Calculated properties

copper(II) niobate (space group #14)
functional: r2SCAN+U+rVV10
average volume per atom: 11.4 Å³ per atom
expt.: CuNb2O6 (Pbcn): volume = 11.26 Å³/atom (diffraction)

CuMg₇Zn₈Be₁₅AlTe₃₂ (space group #111)
functional: r2SCAN
average volume per atom: 26.6 Å³ per atom

CsTi₂Ir₈Sb₂ (space group #123)
functional: r2SCAN
average volume per atom: 19.2 Å³ per atom

mercury difluoride (space group #164)
functional: r2SCAN+D4
average volume per atom: 14.5 Å³ per atom
expt.: HgF2 (Fm-3m): volume = 14.17 Å³/atom (diffraction)

Rb₃Al₁₁O₁₈ (space group #11)
functional: r2SCAN+rVV10
average volume per atom: 11.9 Å³ per atom

ZnAlSbTe (space group #160)
functional: r2SCAN+rVV10
average volume per atom: 28.7 Å³ per atom

Cu2Ti6O13 (space group C2/m)
functional: r2SCAN+U
average volume per atom: 12.8 Å³ per atom

MgSi2O5 (space group Ima2)
functional: r2SCAN
average volume per atom: 12.1 Å³ per atom

Ba₅Bi₃ (space group #193), non-spin-polarized
functional: r2SCAN+rVV10
average volume per atom: 44.4 Å³ per atom

Cs₄Zr₉N₁₂ (space group #147)
functional: r2SCAN+rVV10
average volume per atom: 31.4 Å³ per atom

Zr₇Sn₂C₆ (space group #164)
functional: r2SCAN
average volume per atom: 15.2 Å³ per atom

Cr₉Te₁₆ (space group #164)
functional: r2SCAN+rVV10
average volume per atom: 25.6 Å³ per atom

LaMgPd (space group #189)
functional: r2SCAN
average volume per atom: 24.0 Å³ per atom

RhTa7Nb7ReO40 (space group Cm)
functional: r2SCANh
average volume per atom: 17.7 Å³ per atom

Hf₃Os₂Bi₂ (space group #139)
functional: r2SCAN
average volume per atom: 22.4 Å³ per atom

TlBiSi₂O₆ (space group #15)
functional: r2SCAN
average volume per atom: 14.2 Å³ per atom

NiPd3AuHgAl3 (space group Amm2)
functional: r2SCAN
average volume per atom: 14.8 Å³ per atom

Ca₃Ag₂Ga₉ (space group #71)
functional: r2SCAN
average volume per atom: 19.2 Å³ per atom

NaLi₃V₄O₁₂ (space group #1), non-spin-polarized
functional: r2SCAN
average volume per atom: 12.3 Å³ per atom

stannous telluride (space group #92)
functional: rev-vdW-DF2
average volume per atom: 32.0 Å³ per atom
expt.: SnTe (Fm-3m): volume = 31.11 Å³/atom (diffraction)

SrTh(BO₃)₂ (space group #31)
functional: HSE06
average volume per atom: 12.3 Å³ per atom

caesium auride (space group #225)
functional: r2SCAN+rVV10
average volume per atom: 45.4 Å³ per atom
expt.: CsAu (Pm-3m): volume = 38.71 Å³/atom (diffraction)

NiAl6TiO12 (space group R-3)
functional: r2SCANh
average volume per atom: 8.8 Å³ per atom

RhAuIn₃ (space group #156)
functional: r2SCAN
average volume per atom: 20.4 Å³ per atom

KNi₄O₈ (space group #166)
functional: r2SCAN+U+rVV10
average volume per atom: 13.3 Å³ per atom

Sr₄NiGe₃Te₄O₂₄ (space group #149)
functional: r2SCAN
average volume per atom: 13.4 Å³ per atom

AgIn₅V₆O₂₄ (space group #2)
functional: r2SCAN+U
average volume per atom: 13.6 Å³ per atom

gallium sesquiselenide (space group #169)
functional: r2SCAN
average volume per atom: 25.4 Å³ per atom
expt.: Ga2Se3 (Cc): volume = 24.56 Å³/atom (diffraction)

BaLuCdPSe2 (space group Cmcm)
functional: r2SCAN+rVV10
average volume per atom: 26.1 Å³ per atom

Sc₃As₂Te (space group #139)
functional: r2SCAN
average volume per atom: 22.1 Å³ per atom

Ga₁₆V₂O₂₉ (space group #150)
functional: r2SCAN+rVV10
average volume per atom: 10.4 Å³ per atom

LiSi₈As₃ (space group #11)
functional: r2SCAN
average volume per atom: 21.8 Å³ per atom